DFT results

Se2 Sn1 Sr1 (Pm) was studied in r²SCAN+rVV10, where its calculated energy gap equals 0.42 eV.
Ca1 K4 O4 Zn1 (I222) was studied in DFT-r2SCAN, where its formation energy equals -1.69 eV/atom.
Al3 Ti2 Zn1 (Cmmm) was studied in DFT-r2SCAN, where its r2SCAN plasma frequency equals 3.99 eV, its electrical resistivity of a square nanowire 8 nm wide at 300 K (r2SCAN) equals 24.0 μΩ-cm, its r2SCAN electron-phonon resistivity at 77 K in the Ziman approximation equals 1.45 μΩ-cm, its relative temperature coefficient of the electron-phonon resistivity, d(ln ρ)/dT, at 300 K equals 0.40 % per K, its τ_Drude (300 K, r2SCAN) equals 18.4 fs and its resistivity anisotropy ρ_max/ρ_min (r2SCAN) equals 1.76.
Within r²SCAN+rVV10, Ca1 F1 N1 Sr1 (R3m) (remark: without LO-TO splitting) is found to have a highest Γ-point phonon frequency of 462 1/cm.
Within DFT-r2SCAN, NaMgHgBi (F-43m) is found to have a mass density of 7.64 g/cm³ and a cohesive energy of the solid of 1.71 eV/atom.
Within DFT-r2SCAN, Ni3 Sb1 (I4/mmm) is found to have a mass density of 9.82 g/cm³, a cohesive energy of the solid of 4.23 eV/atom and a N(E_F) of 0.36 per eV per atom.
Within DFT-r2SCAN, LuUC2 (R-3m) is found to have a mass density of 11.81 g/cm³, an E_compound − E_competing phases of -15 meV atom⁻¹, a cohesive energy of the solid of 6.74 eV/atom and a N(E_F) of 0.32 per eV per atom.
Within r²SCAN+rVV10, Lu3Ir2Si3 (Cmcm) is found to have a net spin moment of 0.00 μB per atom.
YPt4Ge12 (Im-3) was studied in PBEsol, quasi-harmonic to first order, where its orientationally averaged linear TEC α at T = 300 K (GGA-PBEsol) equals 12.4 ×10⁻⁶ K⁻¹, its average α_L (PBEsol, 300–1000 K) equals 12.9 ×10⁻⁶ K⁻¹, its average Grüneisen parameter at 300 K (PBEsol) equals 2.04 and its α_V B_T (300 K, PBEsol) equals 4.37 MPa/K.
Within DFT-r2SCAN, IrP2 (iridium diphosphide) (Pa-3) is found to have a maximum phonon frequency ω_max at the Gamma point (no NAC) of 460 1/cm, a lowest optical phonon frequency of 45 1/cm and a root-mean-square vibrational frequency of 255 1/cm.
Within DFT-r2SCAN, Ag1 Cl2 O2 Os1 (Amm2) is found to have an average volume per atom of 18.0 Å^3/atom.
monoclinic MoO2 (P21/c) (wavelength: 633, thickness: 10) was studied in PBEsol, from the optical spectrum, where its Drude plasma frequency equals 2.61 eV.
Within DFT-r2SCAN, P2 Si1 W3 (P-62m) is found to have a net spin moment of 0.00 μB per atom.
Within DFT-r2SCAN, Ba1 K3 Mg1 Si1 (P-3m1) is found to have a formation energy of -0.12 eV/atom.
Within phonons alone in PBEsol, at 300 K, Bi2 Th1 (P4/nmm) is found to have a 300 K mean free path of conduction electrons of 13.7 nm.
TaMoAs2 (P-6m2) was studied in DFT-r2SCAN, where its mass density equals 10.58 g/cm³, its E_compound − E_competing phases equals 66 meV atom⁻¹, its cohesive energy of the solid equals 5.24 eV/atom and its N(E_F) equals 0.54 per eV per atom.
Within HSE06+D3, Ca1 Cu1 I1 Te1 (P-3m1) is found to have an average volume per atom of 28.1 Å^3/atom.
Within DFT-r2SCAN, Al4 Cu1 Pd1 (P4/mmm) is found to have a mass density of 4.68 g/cm³, an E_compound − E_competing phases of 16 meV atom⁻¹, a cohesive energy of the solid of 4.15 eV/atom and a N(E_F) of 0.32 per eV per atom.
C3 Co1 Th1 Y3 (Imm2) was studied in DFT-r2SCAN, where its net spin moment equals 0.00 μB per atom.
Within a learned potential, harmonic, on a structure that the potential relaxed and DFT didn't, K1 Na1 O4 S1 (P3) is found to have a wavenumber of the lowest-lying q = 0 optical phonon computed with an ML potential (negative for an unstable mode) of 54 1/cm, a highest zone-centre mode wavenumber from an ML force field neglecting LO/TO splitting of 1235 1/cm, a lowest phonon frequency at cell-doubling wavevectors from a machine-learning potential (negative if imaginary) of 14 1/cm, a largest imaginary phonon frequency from a machine-learning potential (given as negative, 0 if none) of 0 1/cm, a phonon ω_max (MLIP) of 1277 1/cm and an average phonon frequency from a machine-learning interatomic potential of 430 1/cm.
Within DFT-r2SCAN, Ac2 Ca1 O3 Te1 (C2/m) is found to have an average volume per atom of 22.2 Å^3/atom.
Within r²SCAN+rVV10, averaged at 300 K, Sr2MgH6 (P-3m1) is found to have an average hole effective mass of 0.73 m0.
Pb4Al2O7 (P-3m1) was studied in DFT-r2SCAN, where its mass density equals 8.00 g/cm³, its E_compound − E_competing phases equals 61 meV atom⁻¹ and its cohesive energy of the solid equals 4.93 eV/atom.
When NbO(PO4) (P4/n) is measured, the volume is 11.97 Å³/atom (298 K, diffraction). NbO(PO4) (niobyl phosphate) (P4/n) was studied in DFT-r2SCAN, where its average volume per atom equals 12.1 Å^3/atom.